Computed values

Si₆TiVW in Fmm2
functional: r²SCAN
density of states N(E) averaged over approximately E_F ± 0.2 eV: 0.282 states/eV per atom

GePbPt₁₀ in P1̄
functional: r²SCAN
lowest zone-centre optic mode frequency (negative when imaginary): 39.71 1/cm

CaNi₂P₂ in Fmmm, on the lattice of SmNi2P2
functional: PBEsol+SOC
density of states N(E) averaged over approximately E_F ± 0.4 eV: 0.516 states/eV per atom

HfSiTa in Fmmm
functional: r²SCAN+SOC
formation enthalpy: -0.70 eV atom⁻¹

ScRhPdCd in F-43m
functional: GGA-PBEsol
density of states N(E) averaged over approximately E_F ± 0.2 eV: 0.548 states/eV per atom
average Fermi velocity: 3.823 10⁵ m/s

BaBiCaGe in Pmmm, on the lattice of BaCaSnBi
functional: GGA-PBEsol
lowest zone-centre optic mode frequency (negative when imaginary): 29.77 1/cm

ordered Ga₀.₆₂₅Al₀.₃₇₅Te₀.₁₂₅Se₀.₈₇₅ in P3m1, -2.25% biaxial strain in the (0001) plane
functional: HSE06+D3(BJ)
lowest zone-centre optic mode frequency (negative when imaginary): 14.78 1/cm

AgCuV2O4 in P-6m2
functional: GGA-PBEsol
density: 6.456 g/cm³
average nearest-neighbor distance: 1.961 angstrom
lattice constant a: 2.777 angstrom
cell parameter along the c axis: 12.99 angstrom
mean distance d_avg of the 6 nearest atoms from the V site: 1.961 angstrom

AuPdSb in F-43m
functional: r²SCAN
density of states N(E) averaged over approximately E_F ± 0.2 eV: 0.454 states/eV per atom
average Fermi velocity: 8.404 10⁵ m/s

Co₂Ta₃W in Fmm2, -0.75% biaxial strain in the (001) plane
functional: GGA-PBEsol
remark: without LO-TO splitting
highest phonon wavenumber at q = 0 (without LO–TO splitting): 364 1/cm

Al₃Nb₂Ni in P6₃/mmc
functional: r²SCAN+rVV10
volume per atom: 14.8 Å³ per atom

Y4Sb3As in Pm-3m
functional: vdW-DF-C09
formation enthalpy: -1.32 eV atom⁻¹

CoNi₈Pd₃ in C2/m
functional: EAM (force field)
polycrystalline shear modulus in the Voigt-Reuss-Hill approximation: 59.09 GPa
isotropic Young's modulus in the Voigt–Reuss–Hill (VRH) scheme: 157.4 GPa
maximum phonon frequency at Γ (simulation cell): 287.1 1/cm
ΔH_mix relative to CoNi₂ (I4/mmm) and PdNi₂ (I4/mmm): 8.946 meV per atom
Poisson's ratio (Voigt–Reuss–Hill average): 0.332
longitudinal sound velocity v_l (polycrystalline): 4.907 km/s

Al₂CaGa₂O₇ in P1̄
functional: SevenNet-0 (machine-learned potential)
volume per atom: 13.4 Å³ per atom

CoLi₂O₂S₂Sr₂ in I4/mmm, +1.5% uniaxial strain along [001], other dimensions held
functional: GGA-PBEsol
average nearest-neighbor distance: 2.287 angstrom
minimum first-shell distance around O: 1.906 angstrom
maximum first-shell bond length around oxygen: 1.906 angstrom

HfN₃NbTi in P312
functional: PET-OMat-S (machine-learned potential)
remark: without LO-TO splitting
highest phonon wavenumber at q = 0 (without LO–TO splitting): 550 1/cm

AlIn₃N₃Sb in P3m1
functional: WC
density of states N(E) averaged over approximately E_F ± 0.2 eV: 0.116 states/eV per atom

Mg₂PbS₂Se₂Sn in Cm
functional: GGA-PBEsol
longitudinal sound velocity v_l (polycrystalline): 4.154 km/s
transverse wave speed c_T in a polycrystalline solid: 2.189 km/s
elastic Debye temperature θ_D: 258.1 K

Ba₂O₆ScTa in Amm2, on the lattice of ScPb2TaO6
functional: GGA-PBEsol
calculated minimum direct band gap: 1.504 eV
expt.: unstrained Ba2O6ScTa (Fm-3m): band gap 4.66 eV (powder, diffuse reflectance)

Ca₂FN₂ in C2/c, +1% biaxial strain in the (001) plane
functional: PET-OMat-S (machine-learned potential)
lowest zone-centre optic mode frequency (negative when imaginary): 129.8 1/cm

Ag₂O₄SiZn in Pc, +3% biaxial strain in the (001) plane, other dimensions held
functional: rVV10
calculated minimum direct band gap: 0.502 eV

IrW in I4₁/amd
functional: HSE
volume per atom: 14.8 Å³ per atom
expt.: IrW (Pmma): volume 14.78 Å³/atom (diffraction)

AlGdO₃ in R3̄c
functional: GGA-PBEsol
total magnetic moment per atom: 1.40 Bohr magnetons per atom

GaO₄Sb in P2/c
functional: DD-r²SCANH+SOC
calculated energy band gap: 4.56 eV

Mg₅PdZn in P4/mmm
functional: HSE
volume per atom: 20.3 Å³ per atom

ordered In₀.₂₅Ga₀.₇₅P₀.₅As₀.₅ in R3m
functional: DD-r²SCANH
calculated minimum direct band gap: 1.065 eV

Al₂AuNb in P4/mmm
functional: HSE
bulk modulus B_0: 148 GPa

InIrMgZr in F4̄3m, -3% uniaxial strain along [110]
functional: PET-OMat-S (machine-learned potential)
strain energy E_s: 6.767 meV per atom
uniaxial tensile stress (negative in compression): -3.915 GPa

CoV₄Zn in P4/mmm
functional: RPA@r²SCAN
formation enthalpy: -0.01 eV atom⁻¹

LaSnZn in I4/mmm
functional: GGA-PBEsol
volume per atom: 25.4 Å³ per atom

AgAu₂CsSe₂ in C2/m
functional: r²SCAN
remark: doubtful
average electron effective mass: 0.38 mₑ

W6PtAl in Pm-3
functional: PET-MAD-S 1.6 (machine-learned potential)
longitudinal sound velocity v_l (polycrystalline): 4.897 km/s
transverse wave speed c_T in a polycrystalline solid: 2.787 km/s
elastic Debye temperature θ_D: 368.8 K